DFT results

Within r²SCAN, NiCu2Al3 [Fmm2] is found to have a volume of 13.4 Å³/atom.

Within PBE, GaInS3 [R3c, no. 161] (+0.8% biaxial strain in the (0001) plane) is found to have an energy relative to the unstrained cell of 1.205 meV/atom and a mean in-plane stress, positive in tension of 1.244 GPa.

Within optB86b-vdW, Bi3SbTe6 [R-3m, no. 166] is found to have a computed band gap of 0.19 eV.

Within PET-MAD-S 1.6 (machine-learned potential), Ga2AlAs2Sb [P3m1] is found to have a formation energy of -0.40 eV/atom.

Within PBE, Ni5Pd [R32, no. 155] (spins ferromagnetic) is found to have a volume of 11.7 Å³/atom.

B3FeNi2 [C2/m, no. 12] (+1.5% shear strain between [100] and [010]) was studied in PBE, where its computed band gap equals 0.00 eV.

GaIn2P3 [P3m1, no. 156] was studied in r²SCAN, where its formation energy equals -0.38 eV/atom.

Within HSE06, a sheet of ordered SnSe1.5S0.5 is found to have a computed band gap of 1.42 eV.

Within PBE+U, Fe2Ir2O7 [Fd-3m, no. 227] is found to have a lattice constant a of 9.833 Å.

Within PBEsol, HfO6Pb2Zr [R3m, no. 160] (+1% uniaxial strain along [11-20]) is found to have a mean transverse strain of -0.311 %.

AuCl6Li5 [R3, no. 146] (+2.4% uniaxial strain along [0001], other dimensions held) was studied in PBE, where its energy relative to the unstrained cell equals 1.197 meV/atom and its uniaxial stress, positive in tension equals 0.917 GPa.

Within PBE, BaCaTi2O6 [P4/mmm] (on the lattice of SrCaTi2O6) is found to have a mean distance to the nearest neighbour of 2.097 Å and a mean distance from the Ba site to its 12 nearest neighbours of 2.814 Å.

rock salt indium mononitride (at 10 GPa) was studied in PBEsol, where its computed band gap equals 0.34 eV. Measurements on InN (P63mc) at ambient pressure find a band gap of 0.7 eV (300 K, direct).

Co3Cu [P-6m2, no. 187] (+3.38% shear strain between [1-100] and [0001]) was studied in PBE (remark: doubtful), where its shear stress equals 2.199 GPa.

ordered Cd0.2Zn0.8Te [I-4m2, no. 119] was studied in PBEsol, where its lattice constant a equals 4.344 Å, its lattice constant c equals 30.87 Å, its density equals 5.769 g/cm³, its mean distance to the nearest neighbour equals 2.650 Å, its shortest distance from Te to its first shell of neighbours equals 2.631 Å and its longest distance from Te to its first shell of neighbours equals 2.786 Å.

BaSrTi2O6 [Pm] (-1.5% uniaxial strain along [100]) was studied in PBE, where its volume equals 12.8 Å³/atom.

HgSeTeZn [R3m, no. 160] (+1% uniaxial strain along [11-20]) was studied in Stillinger-Weber (force field), where its energy relative to the unstrained cell equals 0.460 meV/atom and its uniaxial stress, positive in tension equals 0.536 GPa.

MgO6Zn5 [R3, no. 146] (at 2 GPa) was studied in HSE06@PBE, where its computed smallest direct gap equals 2.918 eV.

Within HSE06, ordered Zn0.5Cd0.5Se [P3m1, no. 156] (+2.4% biaxial strain in the (0001) plane) is found to have a computed band gap of 1.68 eV. When unstrained Zn0.5Cd0.5Se (alloy, F-43m) is measured, the band gap is 2.1 eV (experimental value quoted from Adachi's 2009 compilation).

Within EAM (force field), Al2CoCu [R3m, no. 160] (remark: doubtful: it relaxed to a cell whose proportions differ from the given one's by over 8%; without LO-TO splitting) is found to have a highest zone-center phonon frequency of 306 cm-1.

A sheet of Ga2TeSe was studied in LDA, where its lowest optical phonon at the zone centre (negative if imaginary) equals 49.18 cm⁻¹.

A sheet of ordered AlSe0.5S0.5 (+3% biaxial strain in its plane) was studied in revPBE (remark: doubtful), where its electron affinity equals 3.90 eV.

Al5As2InN4 [Cm, no. 8] (-1.2% uniaxial strain along [001]) was studied in PET-MAD-S 1.6 (machine-learned potential), where its energy relative to the unstrained cell equals 0.972 meV/atom and its uniaxial stress, positive in tension equals -1.777 GPa.

Within MACE-MPA-0 (machine-learned potential), GaAlS3 [Cm] is found to have a bulk modulus of 73 GPa.

WZ indium monoarsenide (+1% biaxial strain in the (11-20) plane) was studied in LDA, where its volume equals 28.0 Å³/atom. Experimentally, unstrained InAs (F-43m) has a volume of 27.79 Å³/atom (diffraction).

GeSSe [P3m1] (+1% uniaxial strain along [1-100]) was studied in r2SCAN+rVV10, where its computed smallest direct gap equals 1.011 eV.

Within r²SCAN, ordered CdSe0.5Te0.5 [Pmn2_1, no. 31] (+2.25% shear strain between [001] and [100]) is found to have a computed smallest direct gap of 0.817 eV.

Within LDA, dicobalt phosphide [Fm-3m, no. 225] (+0.75% biaxial strain in the (001) plane) is found to have a lowest optical phonon at the zone centre (negative if imaginary) of 301.1 cm⁻¹.

Within PBEsol, Ba2CuS3 [P-6, no. 174] is found to have a density of states within about 0.2 eV of the Fermi level of 0.973 states/eV per atom.

Cd3Hg2S3Se2 [R3m, no. 160] (-0.5% biaxial strain in the (0001) plane) was studied in r²SCAN, where its computed smallest direct gap equals 0.197 eV.

TiMo6 [Fmmm] (-1.6% biaxial strain in the (010) plane) was studied in EAM (force field), where its energy relative to the unstrained cell equals 11.05 meV/atom and its mean in-plane stress, positive in tension equals -7.169 GPa.

Cu2MnPtS4 [I-42m, no. 121] was studied in PBE (remark: doubtful), where its formation energy equals -0.24 eV/atom.